DFT results

Q: What does r2SCAN+rVV10 give for the (001) facet of tetragonal Ti2Bi in I4/mmm, No. 139?
A: The work function is 3.5 eV.

Task: estimate the r2SCAN+rVV10 result for the (110) facet of half-Heusler ZrPdPb.
Answer: work function 4.2 eV

Task: estimate the r2SCAN result for the (001) facet of monoclinic PrFeSi2 in P21/m, No. 11.
Answer: work function 4.3 eV

Task: estimate the r2SCAN result for the (130) surface of TiW4As4 in I4/m.
Answer: work function 4.5 eV

Task: estimate the r2SCAN result for the (111) facet of cubic CaYPt2 in Fm-3m, No. 225.
Answer: work function 2.7 eV

Task: estimate the r2SCAN result for the (001) facet of tetragonal NaIr2P2 in I4/mmm, No. 139.
Answer: work function 1.9 eV

Q: What does PBE give for the (100) facet of Cu?
A: The work function is 4.5 eV.
In the lab, it shows a work function of 4.59 eV (single crystal, (100) face, photoelectric yield).

Task: estimate the PBE result for the (021) facet of C49 TiSi2.
Answer: work function 4.8 eV
Measurements on TiSi2 (Fddd) find a work function of 3.95 eV.

Q: What does r2SCAN+rVV10 give for the (111) surface of Zr2MoRh in Fm-3m?
A: The work function is 3.9 eV.

Q: What does r2SCAN give for the (110) facet of NaCl-type VH?
A: The work function is 4.2 eV.

Q: What does r2SCAN give for the (211) facet of cubic YNi in Pm-3m, No. 221 (non-spin-polarized)?
A: The work function is 3.0 eV.

Task: estimate the r2SCAN result for the (001) facet of tetragonal TbOs2Si2 in I4/mmm, No. 139.
Answer: work function 2.5 eV

Q: What does PBE give for the (103) facet of tetragonal CrSi2 in I4/mmm, No. 139 (non-spin-polarized)?
A: The work function is 4.6 eV.
Experiment gives CrSi2 (C40, P6222) a work function of 3.9 eV.

Task: estimate the r2SCAN result for the (010) facet of orthorhombic Y2Ag in Pnma, No. 62.
Answer: work function 3.3 eV

Q: What does r2SCAN give for the (112) facet of tetragonal Ta2Si in I4/mcm, No. 140?
A: The work function is 4.1 eV.

Q: What does r2SCAN+rVV10 give for the (001) facet of tetragonal LuOs2As2 in I4/mmm, No. 139 (another cut of the same face)?
A: The work function is 2.7 eV.

Q: What does r2SCAN give for the (0001) surface of LaNiGe in P-6m2 (no spin)?
A: The work function is 1.7 eV.

Task: estimate the r2SCAN+rVV10 result for the (021) facet of triclinic Sr2ThC6 in P-1, No. 2.
Answer: work function 2.7 eV

Task: estimate the r2SCAN result for the (112) facet of tetragonal ZrPd2 in I4/mmm, No. 139.
Answer: work function 3.9 eV

Task: estimate the PBE result for the (111) surface of ScPd in Pm-3m.
Answer: work function 3.4 eV

Q: What does r2SCAN+rVV10 give for the (010) facet of orthorhombic V2BN in Cmcm, No. 63?
A: The work function is 3.5 eV.

Q: What does r2SCAN+rVV10 give for the (116) facet of tetragonal ThCu2Si2 in I4/mmm, No. 139?
A: The work function is 4.0 eV.

Task: estimate the r2SCAN result for the (111) facet of cubic Ir3Ge7 in Im-3m, No. 229.
Answer: work function 4.4 eV

Q: What does PBE give for the (0001) facet of rhombohedral KTiO2 in R-3m, No. 166?
A: The work function is 2.8 eV.

Task: estimate the r2SCAN result for the (10-11) surface of Ba2Rh3Pt in R-3m.
Answer: work function 2.0 eV

Q: What does PBE give for the (112) surface of NbRh in P4/mmm?
A: The work function is 3.9 eV.

Task: estimate the r2SCAN+rVV10 result for the (111) surface of B2 ScPt in Pm-3m.
Answer: work function 3.6 eV

Task: estimate the r2SCAN result for the (110) facet of cubic PtBe in Pm-3m, No. 221.
Answer: work function 5.4 eV

Task: estimate the PBE result for the (0001) facet of hexagonal LiPd in P-6m2, No. 187.
Answer: work function 2.6 eV

Q: What does r2SCAN give for the (101) surface of LaRhGe in Pnma?
A: The work function is 2.4 eV.

Task: estimate the PBE result for the (0001) surface of InNbS2 in P-6m2.
Answer: work function 3.5 eV

Q: What does r2SCAN give for the (001) facet of tetragonal HfSiAs in P4/nmm, No. 129?
A: The work function is 5.1 eV.